Simulation summary

## AlBNSb in Pmm2
LDA results
lowest optical phonon at the zone centre (negative if imaginary): 129.7 cm⁻¹

## MgBi4O8 in P-1, -2% biaxial strain in the (001) plane
r2SCAN results
lowest optical phonon at the zone centre (negative if imaginary): 41.41 cm⁻¹

## La2MgNZn in P4/mmm, #123, under 4.5 GPa pressure
PBEsol results
lowest optical phonon at the zone centre (negative if imaginary): 51.90 cm⁻¹

## hexagonal boron nitride, -0.5% [11-20] uniaxial strain
GFN1-xTB (tight binding) results
lowest optical phonon at the zone centre (negative if imaginary): 10.78 cm⁻¹

## Al4CdO8Zn in F-43m, #216
PBEsol results
lowest optical phonon at the zone centre (negative if imaginary): 154.2 cm⁻¹
mean electronic relative permittivity: 3.623
long-wavelength refractive index (mean over directions): 1.903
birefringence (extraordinary less ordinary index): 0.000

## AlGeTe2 in R-3m, #166, fixed InGeTe2 cell
MACE-MPA-0 (machine-learned potential) results
lowest optical phonon at the zone centre (negative if imaginary): -103.4 cm⁻¹

## Cu3Au-type Pd3Sn, under biaxial strain of +2.4% in the (001) plane
PBEsol results
lowest optical phonon at the zone centre (negative if imaginary): 95.12 cm⁻¹

## InAl3As4 in P-43m, +0.8% uniaxial strain along [001]
r2SCAN results
lowest optical phonon at the zone centre (negative if imaginary): 75.82 cm⁻¹
mean lattice thermal conductivity at 300 K: 30.93 W/(m K)
lattice thermal conductivity across the c axis at 300 K: 30.86 W/(m K)
lattice thermal conductivity along the c axis at 300 K: 31.08 W/(m K)
mean lattice thermal conductivity at 300 K with a single isotope of each element: 31.02 W/(m K)

## dizirconium carbide in P-3m1, #164, fixed Nb2C cell
HSE06 results
lowest optical phonon at the zone centre (negative if imaginary): 218.7 cm⁻¹

## CuIr2Mo in I4/mmm, #139
r2SCAN results
lowest optical phonon at the zone centre (negative if imaginary): 141.5 cm⁻¹

## cubic Hf3N4 in I-43d
PBEsol results
lowest optical phonon at the zone centre (negative if imaginary): 100.4 cm⁻¹
birefringence (extraordinary less ordinary index): 0.000

## cadmium indium sulfide in I-42m, #121
r2SCAN results
lowest optical phonon at the zone centre (negative if imaginary): 67.51 cm⁻¹
mean electronic relative permittivity: 5.412
long-wavelength refractive index (mean over directions): 2.326
measured: CdIn2S4 (Fd-3m): refractive index 2.55; CdIn2S4 (Fd-3m): electronic permittivity 6.5

## AuO4Sb in C2/c, #15
LDA results
lowest optical phonon at the zone centre (negative if imaginary): 90.57 cm⁻¹

## Co2LiSi in Fm-3m, #225, fixed LiRh2Si cell
AM05 results
lowest optical phonon at the zone centre (negative if imaginary): 180.4 cm⁻¹

## Y4AsP2Se in P2/m, +0.75% biaxial strain in the (001) plane
PBEsol results
lowest optical phonon at the zone centre (negative if imaginary): 101.5 cm⁻¹

## InY2Zn in Fm-3m, #225
r2SCAN results
lowest optical phonon at the zone centre (negative if imaginary): 111.3 cm⁻¹